DFT results

Task: estimate the r2SCAN result for trigonal Ru2Al7 (P-31m, #162).
Answer: c-axis ρ_e-ph at 300 K 17.00 uOhm cm and 300 K electron mean free path 6.889 nm

Q: What does PET-OMAD-S (machine-learned potential) give for SnSi3CGe3 (Amm2)?
A: The ΔE_f is 0.36 eV per atom.

Task: estimate the r2SCAN result for tetragonal YZnSn2 (P4/nmm, #129) (biaxial ε_∥ = +1%, (001) plane).
Answer: wavenumber of the lowest-lying optical phonon at the Brillouin zone centre (negative if imaginary) 48.26 cm⁻¹

Q: What does optB86b-vdW give for CuSn (P6/mmm)?
A: The ΔE_f is 0.05 eV per atom.

Q: What does rSCAN give for cubic InCuSb (F-43m, #216)?
A: The atomic volume is 22.2 Å^3/atom.

Task: estimate the RPA@r2SCAN result for tetragonal TaTiNbAu (P4mm, #99).
Answer: ΔE_f -0.13 eV per atom

Q: What does r2SCAN+SOC give for TiGaSi (Cmcm) (+2.4% biaxial strain in the (001) plane)?
A: The density of states within about 0.2 eV of the Fermi energy is 0.483 states/eV per atom, the total energy per atom referenced to zero strain is 11.28 meV/atom and the half-trace of the in-plane stress tensor (compression negative) is 4.964 GPa.

Q: What does r2SCAN give for Ga2Al3Sb5 (R3m) (at 4 GPa) (remark: doubtful)?
A: The total (electronic + ionic) dielectric constant is 12.4.

Task: estimate the optPBE-vdW result for trigonal Ru5Ge (P-3m1, #164).
Answer: atomic volume 14.3 Å^3/atom

Q: What does PBEsol give for hexagonal Y2Ni2GeSi (P-6m2, #187)?
A: The wavenumber of the lowest-lying optical phonon at the Brillouin zone centre (negative if imaginary) is 72.74 cm⁻¹.

Q: What does SevenNet-0+D3(BJ) (machine-learned potential) give for orthorhombic BTe (Fmm2, #42) (remark: doubtful: it relaxed to a cell whose proportions differ from the given one's by over 8%; without LO-TO splitting)?
A: The highest optical phonon frequency at Γ is 938 cm⁻¹.

Task: estimate the rev-vdW-DF2 result for rhombohedral SiSTe (R-3m, #166) (remark: without LO-TO splitting).
Answer: highest optical phonon frequency at Γ 412 cm⁻¹

Q: What does rSCAN give for NbRu2In (Fm-3m)?
A: The density of states within about 0.2 eV of the Fermi energy is 0.100 states/eV per atom.

Task: estimate the r2SCAN result for monoclinic Sn5GeSi3C3 (Cm, #8).
Answer: average distance from Ge to the nearest atom 2.016 Å and average distance from Sn to the nearest atom 2.265 Å

Task: estimate the r2SCAN-L result for tetragonal Ru5Ni (P4/mmm, #123) (at the lattice parameters of Fe5Ni).
Answer: density of states within about 0.2 eV of the Fermi energy 1.009 states/eV per atom

Task: estimate the HSE06 result for CaPdRhP2 (I-4m2).
Answer: density of states within about 0.2 eV of the Fermi energy 0.322 states/eV per atom

Task: estimate the PBEsol result for tetragonal disodium tungstate (I-42m, #121).
Answer: atomic volume 19.0 Å^3/atom
When Na2WO4 (Fd-3m) is measured, the volume is 13.59 Å³/atom (298 K, diffraction).

Task: estimate the r2SCAN result for trigonal NbMoSe3Te (P3m1, #156).
Answer: density of states within about 0.2 eV of the Fermi energy 0.513 states/eV per atom

Q: What does r2SCAN give for orthorhombic TiMo6Ga (Amm2, #38)?
A: The atomic volume is 15.6 Å^3/atom.

Task: estimate the rev-vdW-DF2 result for 2H-tungsten disulphide (-3% uniaxial deformation along [1-100]).
Answer: wavenumber of the lowest-lying optical phonon at the Brillouin zone centre (negative if imaginary) 25.36 cm⁻¹, directionally averaged lattice thermal conductivity κ_L at 300 K 122.7 W m⁻¹ K⁻¹, in-plane (⊥ c) lattice thermal conductivity at 300 K 182.7 W m⁻¹ K⁻¹, c-axis lattice thermal conductivity at 300 K 2.855 W m⁻¹ K⁻¹ and average lattice thermal conductivity of the isotopically pure crystal at 300 K 163.2 W m⁻¹ K⁻¹
As measured, unstrained WS2 (P63/mmc) has a thermal conductivity of 53 W/(m K) (bilayer), a thermal conductivity of 124 W/(m K) (in the basal plane, 295 K) and a thermal conductivity of 2.9 W/(m K) (along c, 295 K, frequency-domain thermoreflectance).

Task: estimate the r2SCAN result for tetragonal CsRb2Au3 (P4/mmm, #123).
Answer: wavenumber of the lowest-lying optical phonon at the Brillouin zone centre (negative if imaginary) 30.53 cm⁻¹

Q: What does HSE06 give for trigonal NaCaLaF6 (P3, #143)?
A: The ΔE_f is -3.92 eV per atom.

Task: estimate the LDA result for LaIn2O4I (P4/mmm).
Answer: ΔE_f -2.10 eV per atom

Q: What does r2SCAN+SOC give for trigonal CuPd (P3m1, #156) (at the lattice parameters of RhPd)?
A: The density of states within about 0.2 eV of the Fermi energy is 0.569 states/eV per atom and the ⟨v_F⟩ is 5.591 10⁵ m/s.